Simulation summary

- MgCN$_{2}$ (#194): HSE06 calculated minimum direct energy gap 5.394 eV
- RbTaN2 (R-3m): PBEsol lowest optical phonon frequency at Γ (imaginary shown as negative) -60.70 1/cm
- AlB2-type CaSi$_{2}$, at 10 GPa: HISS V/N 17.8 Å³ per atom; vs expt.: CaSi2 (P-3m1) at ambient pressure: volume 22.25 Å³/atom (diffraction)
- Sr$_{2}$GaNbO$_{6}$ (#87): DD-RSH-CAM calculated minimum direct energy gap 6.139 eV; vs expt.: band gap 3.8 eV (powder, diffuse reflectance)